{"compound": "InAl7P8", "space_group": "Cm", "system": "As substituting for P (site 4 of 8), 1 in 24", "method": "PBE0", "theoretical largest gap near EF [eV]": 2.431, "theoretical energy separation between the highest filled and lowest empty states [eV]": 2.431}
{"compound": "chalcopyrite zinc silicon arsenide", "method": "DFT-HSE06", "theoretical largest gap near EF [eV]": 1.789, "theoretical energy separation between the highest filled and lowest empty states [eV]": 1.789, "experiment": "band gap = 1.74 eV (experimental pseudodirect gap quoted from Landolt-Börnstein)"}
{"compound": "Al5 Ca4 Ni1 O13", "space_group": "P1", "system": "two widely spaced dopants", "method": "DFT-HSE06", "theoretical largest gap near EF [eV]": 3.840, "theoretical energy separation between the highest filled and lowest empty states [eV]": 3.840, "cell spin magnetic moment [μ_B]": 6, "highest spin magnetic moment among all atomic sites [μ_B]": 2.088}
{"compound": "Ga1 La3 Mn1 Se7", "space_group": "P6₃", "system": "neutral Ga antisite on the La site, simulation box of 24 atoms", "method": "DFT-HSE06", "remark": "not the ground state", "theoretical largest gap near EF [eV]": 0.925, "theoretical energy separation between the highest filled and lowest empty states [eV]": 0.145, "cell spin magnetic moment [μ_B]": 8, "highest spin magnetic moment among all atomic sites [μ_B]": 4.295}
{"compound": "Al2 O5 Sn1", "space_group": "Cmcm", "method": "r2SCANh", "theoretical largest gap near EF [eV]": 5.026, "theoretical energy separation between the highest filled and lowest empty states [eV]": 5.026}
{"compound": "BeAg2GeSe4", "space_group": "I-4", "method": "r2SCAN+D3(BJ)-ATM", "theoretical largest gap near EF [eV]": 1.163, "theoretical energy separation between the highest filled and lowest empty states [eV]": 1.163}
{"compound": "monoclinic wolframite scandium niobate", "system": "Zn substitutional on Nb, substituted fraction x = 1/4", "method": "DFT-r2SCAN", "theoretical largest gap near EF [eV]": 2.738, "theoretical energy separation between the highest filled and lowest empty states [eV]": 0.170, "experiment": "undoped ScNbO4 (monoclinic wolframite-type, P2/c): band gap = 4.8 eV (powder, UV-vis diffuse reflectance)"}
{"compound": "In7 Te10", "space_group": "R32", "system": "Ni substitutional on In (site 1 of 3), substituted fraction x = 1/14", "method": "DFT-HSE06", "remark": "doubtful", "theoretical largest gap near EF [eV]": 0.423, "cell spin magnetic moment [μ_B]": 1}
{"compound": "Mg1 O3 V1", "space_group": "Cmcm", "system": "Mo substitutional on Mg, Mo doping level: 25%", "method": "DFT-HSE06", "remark": "doubtful", "theoretical largest gap near EF [eV]": 1.548}
{"compound": "Al3 In1 N6 Sc2", "space_group": "P3̄m1", "system": "Ge substitutional on Al (site 2 of 2), substituted fraction x = 1/12", "method": "r2SCAN+D3(BJ)-ATM", "theoretical largest gap near EF [eV]": 1.519, "theoretical energy separation between the highest filled and lowest empty states [eV]": 0.000}
{"compound": "Ba3 Mg1 Nb1 O9 Ta1", "space_group": "P3m1", "system": "neutral vacancy on the O sublattice (next to 1 Mg and 1 Ta), simulation box of 30 atoms", "method": "evGW@r2SCAN", "theoretical largest gap near EF [eV]": 2.396}
{"compound": "cubic Ca2Sn", "space_group": "Fm-3m", "method": "DFT-HSE06", "theoretical largest gap near EF [eV]": 1.049, "theoretical energy separation between the highest filled and lowest empty states [eV]": 1.049, "experiment": "Ca2Sn (Pnma): band gap = 0.9 eV (298 K)"}
{"compound": "Ga1 In2 N6 Sc3", "space_group": "Amm2", "method": "N12-SX", "theoretical largest gap near EF [eV]": 1.865, "theoretical energy separation between the highest filled and lowest empty states [eV]": 1.865}
{"compound": "As3 Ga5 Sb2", "space_group": "Cm", "system": "neutral vacancy on the Sb sublattice, simulation box of 30 atoms", "method": "DFT-HSE06", "remark": "doubtful: the moment doesn't fit the electron count, so bands are partly filled on this k-mesh", "theoretical largest gap near EF [eV]": 0.258, "theoretical energy separation between the highest filled and lowest empty states [eV]": 0.000, "cell spin magnetic moment [μ_B]": 0.750, "highest spin magnetic moment among all atomic sites [μ_B]": 0.150, "experiment": "GaAs0.6Sb0.4 (alloy, F-43m): band gap = 0.95 eV (298 K, E0 transition; flash-evaporated films and bulk samples, optical measurement)"}
{"compound": "Al1 Ga3 N4", "space_group": "Pmm2", "method": "DFT-HSE06", "theoretical largest gap near EF [eV]": 3.545, "theoretical energy separation between the highest filled and lowest empty states [eV]": 3.545, "experiment": "Al0.25Ga0.75N (alloy, amorphous): optical gap = 4.1 eV (film, from transmission cutoff near 300 nm, UV-visible transmission)"}
{"compound": "Ge1 O4 Ti1", "space_group": "Pmc2₁", "method": "r2SCAN+rVV10", "theoretical largest gap near EF [eV]": 3.181, "theoretical energy separation between the highest filled and lowest empty states [eV]": 3.181}
{"compound": "Cl3 H1 Rb4", "space_group": "Cmmm", "method": "DFT-HSE06", "theoretical largest gap near EF [eV]": 4.709, "theoretical energy separation between the highest filled and lowest empty states [eV]": 4.709}
{"compound": "rock-salt lead selenide", "method": "DD-r2SCANH", "theoretical largest gap near EF [eV]": 0.883, "theoretical energy separation between the highest filled and lowest empty states [eV]": 0.883, "experiment": "band gap = 0.28 eV (cubic)"}
{"compound": "Pt1 S3 Se1 Ti1", "space_group": "Cm", "method": "r2SCANh+SOC", "theoretical largest gap near EF [eV]": 0.966, "theoretical energy separation between the highest filled and lowest empty states [eV]": 0.966}
{"compound": "arsenic monosulfide", "space_group": "P2₁2₁2₁", "method": "r2SCAN+rVV10", "theoretical largest gap near EF [eV]": 1.891, "theoretical energy separation between the highest filled and lowest empty states [eV]": 1.891, "experiment": "AsS (P21/c): band gap = 2.4 eV (single crystal, photoconductivity threshold)"}
{"compound": "iron(II) tantalate", "space_group": "C2/m", "system": "neutral vacancy on the O sublattice (next to 1 Ta), simulation box of 36 atoms", "method": "DFT-HSE06", "remark": "doubtful", "theoretical largest gap near EF [eV]": 1.092}
{"compound": "I2 Se2 Zr1", "system": "2D sheet", "method": "DFT-HSE06", "theoretical largest gap near EF [eV]": 2.182, "theoretical energy separation between the highest filled and lowest empty states [eV]": 2.182}
{"compound": "Cs1 Gd1 Te3 Zn1", "space_group": "Cmcm", "system": "neutral vacancy on the Te sublattice (6-fold site), simulation box of 36 atoms", "method": "r2SCAN0", "theoretical largest gap near EF [eV]": 2.603, "theoretical energy separation between the highest filled and lowest empty states [eV]": 2.603, "cell spin magnetic moment [μ_B]": 42, "highest spin magnetic moment among all atomic sites [μ_B]": 6.859, "experiment": "undoped Cs1 Gd1 Te3 Zn1 (orthorhombic, Cmcm): band gap = 2.12 eV (approximate)"}
{"compound": "InGa3Te2Se2", "space_group": "R3m", "method": "r2SCAN+D3(BJ)-ATM", "theoretical largest gap near EF [eV]": 0.609, "theoretical energy separation between the highest filled and lowest empty states [eV]": 0.609}
{"compound": "SC16 gallium arsenide", "space_group": "Pa3̄", "system": "Li substitutional on Ga, substituted fraction x = 1/32", "method": "DFT-HSE06", "remark": "doubtful", "theoretical largest gap near EF [eV]": 0.403, "experiment": "undoped GaAs (zincblende, F-43m): band gap = 1.43 eV"}
{"compound": "stannite-type copper zinc germanium sulfide", "system": "Mo substitutional on Zn, substituted fraction x = 1/5", "method": "HISS", "remark": "doubtful: the cell isn't fully relaxed", "theoretical largest gap near EF [eV]": 1.235, "theoretical energy separation between the highest filled and lowest empty states [eV]": 1.235, "cell spin magnetic moment [μ_B]": 2, "highest spin magnetic moment among all atomic sites [μ_B]": 1.325, "experiment": "undoped Cu2ZnGeS4 (stannite, I-42m): band gap = 2.25 eV (300 K, direct)"}
{"compound": "thortveitite-type Sc2Ge2O7", "space_group": "C2/m", "system": "As substituting for Ge, 1 in 8", "method": "DFT-HSE06", "theoretical largest gap near EF [eV]": 3.336, "theoretical energy separation between the highest filled and lowest empty states [eV]": 1.588, "cell spin magnetic moment [μ_B]": 1, "highest spin magnetic moment among all atomic sites [μ_B]": 0.217}
{"compound": "RbKMgCl4", "space_group": "I4mm", "method": "DD-RSH-CAM", "theoretical largest gap near EF [eV]": 8.531, "theoretical energy separation between the highest filled and lowest empty states [eV]": 8.531}
{"compound": "Ca1 O3 Sn2", "space_group": "Pnma", "system": "N substitutional on O (site 2 of 2), N doping level: 4.17%", "method": "DFT (LDA)", "theoretical largest gap near EF [eV]": 1.003, "theoretical energy separation between the highest filled and lowest empty states [eV]": 0.149}
{"compound": "Bi4 Ge1 Sn1 Te8", "system": "Pb substitutional on Bi (site 2 of 2) in a sheet, substituted fraction x = 1/8", "method": "DFT-HSE06", "theoretical largest gap near EF [eV]": 0.916, "theoretical energy separation between the highest filled and lowest empty states [eV]": 0.000}
{"compound": "wurtzite magnesium selenide", "space_group": "P6₃mc", "system": "Pt substitutional on Mg, substituted fraction x = 1/24", "method": "DFT (LDA)", "remark": "doubtful", "theoretical largest gap near EF [eV]": 1.204, "experiment": "undoped MgSe (zinc blende, F-43m): band gap = 4.05 eV (300 K)"}
{"compound": "LaSc2BiO6", "space_group": "Pmm2", "method": "vdW-DF3-opt1", "theoretical largest gap near EF [eV]": 3.072, "theoretical energy separation between the highest filled and lowest empty states [eV]": 3.072}